DFT results

WVN2 (P3m1) by PET-OMat-S (machine-learned potential) (remark: without LO-TO splitting) → highest zone-center phonon 627 cm⁻¹
In2PAs (P-4m2), +4.5% [001] uniaxial strain by RPBE (remark: without LO-TO splitting) → highest zone-center phonon 269 cm⁻¹
MgHfAgTl (F-43m) by DFT-PBE (remark: without LO-TO splitting) → highest zone-center phonon 195 cm⁻¹
Cd4TeS3 (P-43m), +0.8% [111] uniaxial strain by DFT-PBEsol (remark: without LO-TO splitting) → highest zone-center phonon 265 cm⁻¹
BN (Fmm2), -0.75% biaxial strain in the (010) plane by DFT (LDA) (remark: without LO-TO splitting) → highest zone-center phonon 1437 cm⁻¹; vs observed: unstrained BN (hexagonal, AA' stacking, P63/mmc): highest zone-centre phonon 1367 cm⁻¹ (infrared spectroscopy)
cubic strontium hafnate by DFT-r2SCAN (remark: without LO-TO splitting) → highest zone-center phonon 589 cm⁻¹
BaCu2PI (I4mm) by PET-OMat-S+D3(BJ) (machine-learned potential) (remark: without LO-TO splitting) → highest zone-center phonon 344 cm⁻¹
B4PAsSb2 (P3m1) by DFT-PBEsol (remark: without LO-TO splitting) → highest zone-center phonon 746 cm⁻¹
Mg2ZrSiO6 (R3) by MACE-MPA-0 (machine-learned potential) (remark: without LO-TO splitting) → highest zone-center phonon 684 cm⁻¹
titanium nitride (TiN) by DFT-r2SCAN (remark: without LO-TO splitting) → highest zone-center phonon 523 cm⁻¹
HfZrSi2O8 (I-4m2), -1.2% [100] uniaxial strain by DFT-PBE (remark: without LO-TO splitting) → highest zone-center phonon 987 cm⁻¹; vs observed: unstrained HfZrSi2O8 (alloy, I41/amd): highest zone-centre phonon 1014 cm⁻¹ (Raman spectroscopy)
BaMgSe2 (R-3m), P = 2 GPa by MACE-MPA-0 (machine-learned potential) (remark: without LO-TO splitting) → highest zone-center phonon 238 cm⁻¹
wurtzite gallium arsenide, +2.4% biaxial (0001) strain at constant perpendicular cell length by PET-OMat-S+D3(BJ) (machine-learned potential) (remark: without LO-TO splitting) → highest zone-center phonon 249 cm⁻¹; vs observed: GaAs (P63mc): highest zone-centre phonon 267 cm⁻¹ (nanostructure, Raman scattering at room temperature)
SmMn2Si2 (I4/mmm), -3% biaxial (001) strain at constant perpendicular cell length by DFT-PBEsol (remark: without LO-TO splitting) → highest zone-center phonon 416 cm⁻¹
CdTeMoO6 (P-42_1m) by PBE+D3(BJ) (remark: without LO-TO splitting) → highest zone-center phonon 939 cm⁻¹
Mn4Sn2CN (P-3m1) by PET-OMat-S (machine-learned potential) (remark: without LO-TO splitting) → highest zone-center phonon 563 cm⁻¹
B2 cobalt aluminide, +3% [111] uniaxial strain by DFT-PBE (remark: without LO-TO splitting) → highest zone-center phonon 339 cm⁻¹
PtNiSn2 (P-3m1) by PET-OMat-S (machine-learned potential) (remark: without LO-TO splitting) → highest zone-center phonon 226 cm⁻¹
In2NAs (P-4m2) by DFT-PBE (remark: without LO-TO splitting) → highest zone-center phonon 389 cm⁻¹
NaHF2 (R-3m), -1.2% uniaxial strain along [0001] by MACE-MPA-0 (machine-learned potential) (remark: without LO-TO splitting) → highest zone-center phonon 1586 cm⁻¹; vs observed: unstrained NaHF2 (R-3m): highest zone-centre phonon 1500 cm⁻¹ (A2u, HF2 asymmetric stretch, broad band, vibrational and neutron spectroscopy)
rutile tin dioxide (P4_2/mnm), +3% strain along the [001] axis, no transverse cell relaxation by SevenNet-0 (machine-learned potential) (remark: without LO-TO splitting) → highest zone-center phonon 666 cm⁻¹; vs observed: unstrained SnO2 (rutile, P42/mnm): highest zone-centre phonon 779.5 cm⁻¹ (powder, 80 K, Raman spectroscopy)
Pb4Te3Se (Pm-3m) by MACE-MPA-0 (machine-learned potential) (remark: without LO-TO splitting) → highest zone-center phonon 74 cm⁻¹
PbCdSeTe (R3m), +1.6% uniaxial strain along [0001], other dimensions held by DFT (LDA) (remark: without LO-TO splitting) → highest zone-center phonon 131 cm⁻¹
B2NP (P-6m2) by rev-vdW-DF2 (remark: without LO-TO splitting) → highest zone-center phonon 1333 cm⁻¹